MgLa2Ni2 (P4/mbm), +2% biaxial strain in the (001) plane by DFT (PBEsol) → volume 22.0 Å³ per atom
LiAlSn2As4 (I-4), at 3 GPa by MACE-MPA-0 (machine-learned potential) → volume 25.0 Å³ per atom
stephanite (Ag5SbS4), +2% biaxial strain in the (010) plane by DFT (PBEsol) → energy relative to the unstrained cell 2.599 meV/atom, mean in-plane stress, positive in tension 1.098 GPa
In3Al2As3Sb2 (R3m) by PBE+D3(BJ) → energy of formation -0.15 eV per atom
orthorhombic chromium monoboride, +1% uniaxial strain along [010] by r2SCAN+rVV10 → volume 8.2 Å³ per atom [measured: unstrained CrB (Cmcm): volume 8.55 Å³/atom (diffraction)]
α-germanium telluride (R3m) by DFT-LDA → calculated band gap 0.38 eV [measured: optical gap 0.8 eV (crystalline, approximate absorption edge, probably Burstein-shifted above the true gap)]
In3Al3N4As2 (P3m1), -1.5% biaxial strain in the (0001) plane by MACE-MPA-0 (machine-learned potential) → volume 16.9 Å³ per atom
TaNbO5 (Pm), -0.75% biaxial strain in the (001) plane by MACE-MPA-0 (machine-learned potential) (remark: doubtful) → energy relative to the unstrained cell 2.206 meV/atom, mean in-plane stress, positive in tension -3.324 GPa
SnGeSe2 (R-3m), -0.75% uniaxial strain along [1-100] by DFT (PBE) → volume 25.1 Å³ per atom
Si2CO6 (C2), -1.5% biaxial strain in the (001) plane by GLLB-SC → mean electron mass 0.55 electron masses
W2GeSiO8 (Pmmm), +6.75% shear strain between [001] and [100] by PET-MAD-S 1.6 (machine-learned potential) → energy relative to the unstrained cell 22.22 meV/atom, shear stress 10.38 GPa
Mg2Zn3S4Se (R3m), +4.5% uniaxial strain along [11-20] by DFT (PBE) → mean electron mass 0.18 electron masses
GeSiP2O (Cc) by DFT (PBEsol) → hole mass (harmonic mean over directions) 0.654 m_e
Se (Pm-3m), +3.6% biaxial strain in the (001) plane by MACE-MPA-0 (machine-learned potential) → energy relative to the unstrained cell 19.13 meV/atom, mean in-plane stress, positive in tension 3.712 GPa
PdPt (Imm2), on the lattice of NiPt by DFT (PBE) → density of states within about 0.2 eV of the Fermi level 1.444 states/eV per atom
η-AuSn4 (Ccce) by r2SCAN meta-GGA → volume 25.5 Å³ per atom [measured: AuSn4 (Aea2): volume 24.84 Å³/atom (diffraction)]